We ran SCAN0 on Ga6P3As2Sb [P3m1] and found that its calculated minimum direct band gap is 1.129 eV.
Measurements on Bi2Te2S (R-3m) find a band gap of 0.22 eV (polycrystal, from the Seebeck coefficient against temperature). When tetradymite (Bi<sub>2</sub>Te<sub>2</sub>S) is calculated with M06-HF, the calculated minimum direct band gap is 5.215 eV.
We ran HSE06 hybrid DFT on MgCd<sub>2</sub>Zn<sub>3</sub>O<sub>6</sub> [R3, rhombohedral] and found that its calculated minimum direct band gap is 2.254 eV and its hole eff. mass (directional harmonic avg.) is 0.794 mₑ.
We ran HSE06 hybrid DFT on Mg<sub>2</sub>CuGaTe<sub>4</sub> [I-42m, tetragonal] and found that its calculated minimum direct band gap is 1.890 eV.
Experiment gives In0.5Ga0.5N (alloy, wurtzite, P63mc) a band gap of 1.75 eV (film, 295 K, optical absorption). When InGaN<sub>2</sub> [P3m1, trigonal] (at 3 GPa) is calculated with HSE06 hybrid DFT, the calculated minimum direct band gap is 1.548 eV.
When ZrCoBi [F-43m, cubic] (-1% uniaxial strain along [110]) is calculated with HSE06 hybrid DFT, the calculated minimum direct band gap is 2.316 eV.
We ran HSEsol on Rb2SnZn2Te4 [C2/m] and found that its calculated minimum direct band gap is 1.353 eV.
We ran HISS on LaHS<sub>2</sub> [P2<sub>1</sub>/m, monoclinic] (-3% uniaxial strain along [100]) and found that its calculated minimum direct band gap is 3.768 eV, its strain energy is 4.138 meV/atom and its uniaxial stress (tension positive) is -1.929 GPa.
When C54 RuAl<sub>2</sub> (+1.5% uniaxial strain along [010]) is calculated with evGW0@r²SCAN, the calculated minimum direct band gap is 1.534 eV.
We ran SCAN on SrGe<sub>2</sub>I<sub>6</sub> [C2/m, monoclinic] and found that its calculated minimum direct band gap is 2.584 eV.
We ran HSE12s on MgZn<sub>4</sub>Se<sub>3</sub>Te<sub>2</sub> [Cm, monoclinic] (+2% biaxial strain in the (001) plane) and found that its calculated minimum direct band gap is 2.298 eV.
Experimentally, ZnCdSe2 (alloy, F-43m) has a band gap of 2.1 eV (experimental value quoted from Adachi's 2009 compilation). When ZnCdSe<sub>2</sub> [P-4m2, tetragonal] is calculated with HSE06 hybrid DFT, the calculated minimum direct band gap is 1.767 eV.
We ran SCAN+rVV10 on MgTiIrAl [F-43m, cubic] and found that its calculated minimum direct band gap is 1.369 eV.
We ran evGW0@PBEsol on TiGeO<sub>4</sub> [Pmc2<sub>1</sub>, orthorhombic] and found that its calculated minimum direct band gap is 6.199 eV.
We ran DFT (PBEsol) on Mg<sub>2</sub>HgZnTe<sub>4</sub> [R3m, rhombohedral] and found that its calculated minimum direct band gap is 0.534 eV.
We ran DD-r²SCANH on LaAuO<sub>2</sub> [R-3m, rhombohedral] (+1.5% biaxial strain in the (0001) plane, other dimensions held) and found that its calculated minimum direct band gap is 4.570 eV.
We ran HSE12s on Cu<sub>3</sub>TaS<sub>2</sub>Te<sub>2</sub> [Cmm2, orthorhombic] (at 4 GPa) and found that its calculated minimum direct band gap is 2.155 eV.
When RbMg<sub>4</sub>Sb<sub>3</sub> [P4/mmm, tetragonal] (at 4 GPa) is calculated with vdW-DF2, the calculated minimum direct band gap is 0.975 eV.
When Cs<sub>2</sub>LiYI<sub>6</sub> [Fm-3m, cubic] is calculated with DFT-LDA, the calculated minimum direct band gap is 2.762 eV.
We ran HSE06 hybrid DFT on RbCsI<sub>2</sub>Se<sub>6</sub> [Pm, monoclinic] and found that its calculated minimum direct band gap is 0.830 eV.
We ran HSE06 hybrid DFT on In<sub>2</sub>Al<sub>5</sub>As<sub>4</sub>P<sub>3</sub> [R3m, rhombohedral] and found that its calculated minimum direct band gap is 1.948 eV.
When LiCdAs [P63mc] is calculated with HSE12, the calculated minimum direct band gap is 0.692 eV.
We ran HISS on SiS<sub>2</sub> [Pna2<sub>1</sub>, orthorhombic] (-0.75% biaxial strain in the (001) plane) and found that its calculated minimum direct band gap is 4.921 eV, its strain energy is 0.579 meV/atom and its mean in-plane stress (negative in compression) is -0.577 GPa.
When HfGe<sub>2</sub>TiO<sub>8</sub> [Cmm2, orthorhombic] is calculated with PBE0, the calculated minimum direct band gap is 4.323 eV.